According to r2SCAN+rVV10, Al incorporated on the Si sublattice (next to 4 Si) in ordered Si0.5Sn0.5 (P3m1) (1 out of 12) (remark: doubtful: it includes the strain energy of another functional's geometry) has an energy of substitution of -0.46 eV. At the PET-OMat-S (machine-learned potential) level, an isolated sheet of ordered Hf0.5Ti0.5SSe (Pm) (1-layer-thick film) (remark: doubtful: it includes the strain energy of another functional's geometry) shows a heat of formation of -1.32 eV per atom. At the vdW-DF level, an isolated sheet of ordered WSe1.5S0.5 (Cm) (1-layer-thick film) (remark: doubtful) shows an ionization potential of 5.38 eV. According to DFT-LDA, the (11-20) surface of HfZr (P-6m2) (16.1 Å film) has a work function Φ of 2.85 eV. According to DFT (PBEsol), Cs2CdS2O6 (R-3m) has an average electron effective mass of 0.57 mₑ. At the PBE+D3 level, the (11-20) surface of wurtzite CdS (P63mc) (10.5 Å film) shows an E_vac − E_CBM of 4.34 eV. As measured, CdS (P63mc) has an electron affinity of 4.5 eV (approximate value). At the HSE06 hybrid DFT level, the (100) ordered Zr0.5Ti0.5O2 surface (I-4m2) (slab thickness = 3.9 Å) shows a computed smallest direct gap of 5.621 eV. As measured, bulk Zr0.5Ti0.5O2 (alloy, Pbcn) has a band gap of 3.65 eV (diffuse reflectance at room temperature). At the DFT (PBEsol) level, A15-type V3Ge shows a cell parameter a of 4.706 Å. When it is measured, a = 4.78 Å (diffraction). At the r2SCANh level, Ga incorporated on the Ge sublattice in GeSSe (C2) (1 out of 12) shows a computed largest spacing between adjacent energy levels near the Fermi level of 2.227 eV and a computed occupied-unoccupied gap of 0.000 eV. At the HSE06@PBE level, the (10-10) hexagonal InGaO3 surface (slab thickness = 11.5 Å) shows an E_vac − E_CBM of 4.67 eV. At the DFT (PBEsol) level, Se incorporated on the Cl sublattice in rock-salt KCl (1 out of 16) shows a computed largest spacing between adjacent energy levels near the Fermi level of 3.755 eV and a computed occupied-unoccupied gap of 0.000 eV. Measurements on undoped KCl (Fm-3m) find a band gap of 8.1 eV (threshold of recombination-luminescence excitation). According to DFT (PBE), Zr incorporated on the Hf sublattice in HfO2 (Pca21) (doped with 25% zirconium) has a computed largest spacing between adjacent energy levels near the Fermi level of 4.068 eV and a computed occupied-unoccupied gap of 4.068 eV. Measurements on undoped HfO2 (phase not stated) find a band gap of 5.9 eV.